## orthorhombic Pb<sub>3</sub>(B<sub>3</sub>O<sub>7</sub>)(NO<sub>3</sub>) [Pnma], r2SCAN-optimized structure
mTASK results
computed least direct gap: 4.50 eV

## cubic Laves phase ZrCo<sub>2</sub>
r²SCAN0 results
remark: in its own antiferromagnetic order
net magnetic moment: 0.0 μB per atom

## tetragonal K<sub>3</sub>NaSn<sub>3</sub>Se<sub>8</sub> [P4/nbm], after r2SCAN+rVV10 structural relaxation
CAM-B3LYP results
computed least direct gap: 4.98 eV

## spinel CdIn<sub>2</sub>S<sub>4</sub>
BEEF-vdW results
formation energy: -0.6 eV per atom

## monoclinic Na<sub>2</sub>In<sub>2</sub>GeS<sub>6</sub> [Cc]
HSE06+D3 results
computed band gap: 3.4 eV
observed: band gap 3.17 eV (powder, 298 K, UV-vis diffuse reflectance)

## chalcopyrite CdGeAs<sub>2</sub>
BLYP results
longitudinal speed of sound: 3.93 km/s
transverse speed of sound: 2.26 km/s
Debye temperature: 244 K
observed: longitudinal speed of sound 3.78 km/s, Debye temperature 241 K (chalcopyrite, calorimetric, 0 K value, low-temperature specific heat)

## C15 LaRu2 [Fd-3m]
LDA results
volume: 18 Å³ per atom
observed: volume 19.10 Å³/atom (diffraction)

## monoclinic HfO<sub>2</sub>
vdW-DF2 results
volume: 12 Å³ per atom
observed: volume 11.53 Å³/atom (diffraction)

## rhombohedral Sb<sub>2</sub>Te<sub>3</sub>, after r2SCAN+rVV10 structural relaxation
DD-r²SCANH results
remark: without spin–orbit coupling, which may invert its bands
computed band gap: 0.4 eV
observed: band gap 0.28 eV

## hexagonal Zr<sub>5</sub>Pb<sub>3</sub> [P6<sub>3</sub>/mcm]
r²SCAN+D4 results
formation energy: -0.4 eV per atom
observed: formation enthalpy -404.8 kJ/mol (high-temperature direct synthesis calorimetry)

## orthorhombic BaHgS<sub>2</sub> [Pmc2<sub>1</sub>]
PBE+D3 results
volume: 28 Å³ per atom
observed: volume 27.86 Å³/atom (296 K, diffraction)

## Bi2Fe4O9 [Pbam]
r²SCANh results
spin moment of Fe: 3.94 μB
spin moment of O: 0.19 μB
observed: ordered moment 3.52 μB (single crystal, for Fe, 15 K, single-crystal neutron diffraction)

## α-Ca
vdW-DF3-opt2 results
longitudinal speed of sound: 4.03 km/s
transverse speed of sound: 2.08 km/s
Debye temperature: 199 K
observed: longitudinal speed of sound 4180 m/s, or 4.18 km/s (fcc (A1), 348 K), transverse speed of sound 2210 m/s (α (Cu type, fcc)), Debye temperature 226 K (calorimetric, fitted to heat capacity curve)

## wurtzite-derived ZnSiN<sub>2</sub>
rVV10 results
volume: 11 Å³ per atom

## CdI2-type VCl<sub>2</sub>
revPBE+D3 results
lattice constant a: 3.456 Å
lattice constant c: 5.729 Å
observed: a = 3.6 Å

## orthorhombic Mo<sub>2</sub>BC [Cmcm]
HSEsol results
formation energy: -0.3 eV per atom